Computed values

ZrPtNiZn (space group Imm2) | HSE12s | density of states N(E) averaged over approximately E<sub>F</sub> ± 0.4 eV: 0.515 states/eV per atom
SrH4O2Cl2 (space group C2/m) | MS0 | atomic volume: 17 Å³ per atom; vs experiment: SrH4O2Cl2 (C2/c): volume = 13.23 Å³/atom (2 K, diffraction)